Computed values

ZrPtS4 (space group P2/m), (100) biaxial strain, ε∥ = +1.6%, ε⊥ = 0 / PBE+D3(BJ)-ATM / E_strained − E_unstrained: 4.779 meV per atom / mean in-plane stress σ∥ (positive = tensile): 2.321 GPa
brunogeierite (GeFe2O4), P = 3 GPa / PBEsol / density of electronic states g(E) within roughly 0.4 eV on either side of the Fermi level: 0.462 states/eV per atom / electron spin polarization in an energy window around EF: -98.18 % / largest on-site spin moment: 3.696 μB [measured: GeFe2O4 (Fd-3m): ordered moment 4.05 μB (for Fe, the largest amplitude of a modulated moment, at 1.8 K, by neutron diffraction, on a powder)]